DFT results

1. CoTi (space group P4/nmm): DFT-LDA volume per atom 13 Å^3/atom
2. PdPtMn₂ (space group Pmmm), +2.4% uniaxial strain along [100]: PET-OMat-S (machine-learned potential) (remark: doubtful: it relaxed to a cell whose proportions differ from the given one's by over 8%) volume per atom 15 Å^3/atom
3. Zn4GeSiO8 (space group I-4): DFT-LDA effective mass of electrons 0.30 m_e
4. ZrGa8 (space group I4/mmm): DFT (PBE) average DOS within approximately ±0.2 eV of the Fermi level 0.573 states/eV per atom
5. GeSi₂O₆ (space group C222): SevenNet-l3i5 (machine-learned potential) volume per atom 15 Å^3/atom
6. TiMgO₃ (space group C2/m): DFT (PBE) volume per atom 12 Å^3/atom; vs lab value: TiMgO3 (R-3): volume = 10.25 Å³/atom (diffraction)
7. NiRu₂ (space group P6₃/mmc): WC (remark: doubtful: it includes the strain energy of another functional's geometry) enthalpy of formation 0.1 eV per atom
8. B2 FeCo: DFT (PBE) total magnetic moment per atom 2.3 Bohr magnetons per atom; vs lab value: saturation moment per atom = 2.35 μB (CuZn type, 0 K, ordered state)
9. Cu₂AuTi (space group P4/mmm): DFT (PBEsol) average DOS within approximately ±0.2 eV of the Fermi level 0.806 states/eV per atom, average vF 2.574 10⁵ m/s, degree of spin polarisation around EF 23.78 %, highest spin magnetic moment among all atomic sites 0.276 Bohr magnetons
10. rock-salt ScN (space group Fm3̄m), +2% biaxial strain in the (111) plane: DFT (PBEsol) volume per atom 12 Å^3/atom; vs lab value: unstrained ScN (Fm-3m): volume = 11.46 Å³/atom (diffraction)
11. ordered Sn₀.₂₅Ge₀.₇₅Te (space group C2/m): r2SCAN meta-GGA unit-cell edge length a 14.23 angstrom, b-axis length 4.294 angstrom, unit-cell edge length c 7.462 angstrom, theoretical density 6.269 g/cm3, mean distance to the closest neighbouring atom 2.975 angstrom, conventional unit cell angle β 100.2 °
12. Al₄SiO₈ (space group C2/m), at 1.5 GPa: vdW-DF-C09 calculated energy band gap 4.6 eV; vs lab value: Al4SiO8 (mullite, Pbam) at ambient pressure: band gap = 7.7 eV (single crystal, electron energy loss)
13. GeBi2Se2Te2, sheet, +2% uniaxial strain in its plane, at right angles to a shortest lattice vector: DFT (PBE) (remark: doubtful) work function 4.5 eV
14. TeSe₃ (space group P4/mmm), +1.6% uniaxial strain along [001]: r2SCAN meta-GGA average Poisson strain -0.490 %
15. SnGe₂N₄ (space group R3m), +1.6% biaxial strain in the (0001) plane: DFT (PBE) volume per atom 12 Å^3/atom
16. anatase (TiO₂), -0.5% biaxial strain in the (110) plane: DFT (PBEsol) (remark: doubtful) hole effective mass mh* harmonically averaged over directions 1.394 m_e; vs lab value: unstrained TiO2 (anatase, I41/amd): hole mass = 0.8 m_e (298 K)